formula; space group; system; functional; remark; result; experiment
SrScPd₂Al; I4̄m2, #119; (100) face, 8.5 Å thin film; HSE06; -; calculated bandgap 0.0 eV; -
Sn₂PN₃; P2₁, #4; -; HSE06; doubtful: it includes the strain energy of another functional's geometry; enthalpy of mixing ΔH_mix from the Pa3̄ end members SnN₂ and SnP₂ 164.2 meV/atom; -
LiH₂SeI; Pmma, #51; Se-site Sb (Sb(Se)), 1 of 8 replaced; HSE06; doubtful: it includes the strain energy of another functional's geometry; energy of substitution 2.0 eV; -
LaY₃Au₄Ge₄; C2/m, #12; -; PET-OMAD-S (machine-learned potential); -; B0 91 GPa; -
MgHg2Te3; Imm2; Zn substituting for Mg, 1 in 5; PBEsol; -; energy of substitution 0.8 eV; -
NiBiTe; Pmn2₁, #31; -; r2SCAN; -; E_f -0.2 eV per atom; -
BaSr₂Ti₃O₉; P3̄m1, #164; neutral Ti-site vacancy (V(Ti)) (site 1 of 2), 30-atom cell, chemical potentials of the pure elements; r2SCAN; -; ΔEf 15.9 eV; -
YZrAs; P4/nmm, #129; (100) face, 10.2 Å thin film; AM05; -; calculated bandgap 0.0 eV; -
L12 Ni₃Fe; -; -; PBEsol; -; net spin moment 1.2 μB per atom; saturation moment per atom = 1.183 μB (magnetic induction)
L12 PuAl₃; -; -; TASK; -; "density of states within about 0.4 eV of the Fermi energy 0.860 states/eV per atom; max. atomic spin moment ms 5.512 Bohr magnetons"; -
BaTeS₃; Pnma, #62; (001) face, 5.5 Å thin film; SG4; -; calculated bandgap 2.0 eV; -
CrCo₃; -; thin (0001)-oriented layer, ~8 Å thick, outermost Co replaced by Fe; PBEsol; doubtful; "mean nearest-neighbor separation 2.390 Å; vertical height h between the lowest and highest atoms 5.940 Å; nearest-neighbour separation between a substitutional atom and the host film 2.402 Å"; -